Computed values

Crystal	Symmetry	System	Method	Remark	Atomic volume [Å^3/atom]	lab value
NbTe2	P63/mmc	-	SCAN+rVV10	-	26.3	NbTe2 (C2/m): volume 26.20 Å³/atom (diffraction)
half-Heusler TaFeSb	-	(111)-plane biaxial strain: +1.6%	r2SCAN	-	17.6	-
SiGe	Iba2	-	HSE06	-	19.5	-
Mg3Y2Lu	P4/mmm	-	HSE06	-	27.3	-
wurtzite BAs	P63mc, #186	12 GPa	PBEsol	-	12.7	BAs (F-43m) at ambient pressure: volume 13.63 Å³/atom (diffraction)
Sn2GeSi5	Pmm2	-	HISS	-	23.3	-
NaCl-type CdSe	-	-	vdW-DF3-opt1	-	22.7	CdSe (P63mc): volume 28.05 Å³/atom (diffraction)
W2IrAg	Pmmm	-	rev-vdW-DF2	-	15.5	-
Sn2Zn2Se3Te	C2	-	r2SCAN	doubtful: it relaxed to a cell whose proportions differ from the given one's by over 8%	27.8	-
ordered Zr0.5Ti1.5ZnN	Pm, #6	-	PET-OMat-S (machine-learned potential)	-	14.0	-
Pd2In3	P-3m1, #164	+2.4% [0001] uniaxial strain	HSE06	-	20.1	-
AlAu	P-3m1, #164	superlattice with a 4 + 4 repeat	EAM (force field)	doubtful: it relaxed to a cell whose proportions differ from the given one's by over 8%	17.1	-
AlBNP	Pmm2, #25	(010)-plane biaxial strain: -1%	PBEsol	-	11.0	-
LuH2I	R-3m	-	r2SCAN+D3(BJ)	-	16.6	-
CuAgCoBr4	I-4, #82	+3% [110] uniaxial strain	PBE0	-	29.7	-
SnO2	Pbca, #61	(001)-plane biaxial strain: +1.5%	HSE06	-	11.0	unstrained SnO2 (P42/mnm): volume 11.92 Å³/atom (diffraction)
CV2	P-3m1, #164	+1.2% [11-20] uniaxial strain	GFN1-xTB (tight binding)	-	10.8	unstrained CV2 (Pbcn): volume 10.99 Å³/atom (diffraction)
ordered LiTaSe0.5S1.5	P3m1, #156	-	r2SCAN+rVV10+SOC	-	16.0	-
2H-CrS2	P63/mmc	-	LDA	-	15.5	-
SnP	R3m	-	r2SCAN+rVV10	-	26.7	-
4H-ZnS	P63mc	-1.2% uniaxial strain along [11-20]	PET-OMat-S (machine-learned potential)	-	20.1	unstrained ZnS (4-layer polytype, P63mc): volume 19.81 Å³/atom (diffraction)
CrGe	P213	+1% biaxial strain in the (001) plane	PBEsol	-	13.2	-
CaC2	P42/mnm, #136	-	r2SCAN	-	17.2	CaC2 (P-1): volume 16.32 Å³/atom (diffraction)
MoGe	Pm-3m	-	PET-OMat-S (machine-learned potential)	-	15.3	-
BaInZnGa2	F222	-	WC	-	23.2	-
LiTaPtZn	F-43m, #216	-	rSCAN	-	14.5	-
Mg2PbZnSe4	I-42m, #121	-	r2SCAN	-	28.1	-
ordered In0.25Ga0.75As0.5Sb0.5	R3m, #160	-	HISS	-	26.7	-
TiMoAlN	P-6m2, #187	-	MS-B86bl	-	13.2	-
Ir2Zn3	R-3m, #166	-	MS-B86bl	-	13.7	-
Zr4Ta4Al3Ga	Amm2	-	PBEsol	-	18.9	-
Mg3Y2Sc	P4/mmm, #123	-	mBEEF	-	26.0	-